Computed values

B32 sodium thallide, +3% biaxial strain in the (110) plane by PBE+D4 -> V/N 29 A^3/atom [lab value: unstrained NaTl (Fd-3m): volume = 25.97 Å³/atom (diffraction)]
BaSb2 (P6/mmm) by PET-MAD-S 1.6 (machine-learned potential) -> V/N 37 A^3/atom [lab value: BaSb2 (P21/m): volume = 34.73 Å³/atom (293 K, diffraction)]
Ru6LaLuSi4 (P6/mmm) by PBEsol -> V/N 16 A^3/atom
AlGaAsSb (Pmm2) by PET-OMAD-S (machine-learned potential) -> V/N 26 A^3/atom